B2PAs (space group P3m1); SCAN; V/N: 12.6 Å3/atom
CsTe (space group P-62m), at 0.5 GPa; PET-OMat-S (machine-learned potential); V/N: 53.3 Å3/atom
In2Al4As5Sb (space group P3m1), at 2 GPa; GGA-PBEsol; V/N: 24.8 Å3/atom
C2H2BClF3N (space group P-1); r2SCAN+D3(BJ)-ATM; V/N: 12.2 Å3/atom [observed: volume = 12.98 Å³/atom (173 K, diffraction)]
Ti3Ni5 (space group Cmmm); GGA-PBEsol; V/N: 12.3 Å3/atom
RuAl3 (space group P63/mmc), -1% equibiaxial strain in (11-20); r²SCAN; V/N: 15.0 Å3/atom
Ba3ScPt4 (space group P4/mmm); SevenNet-0 (machine-learned potential); V/N: 26.0 Å3/atom
SiCl2F3I (space group Cmce), at 2 GPa; HSE06+D3(BJ); V/N: 20.0 Å3/atom
Sr2IrPt3In4 (space group P-4m2); r²SCAN; V/N: 23.0 Å3/atom
Ti5WCo4 (space group P4/mmm); r²SCAN; V/N: 13.5 Å3/atom
fcc Xe; PET-OMat-S+D3(BJ) (machine-learned potential); V/N: 62.7 Å3/atom
cubic PdSe2, at 15 GPa; GGA-PBEsol; V/N: 17.3 Å3/atom [observed: PdSe2 (Pbca) at ambient pressure: volume = 21.20 Å³/atom (diffraction)]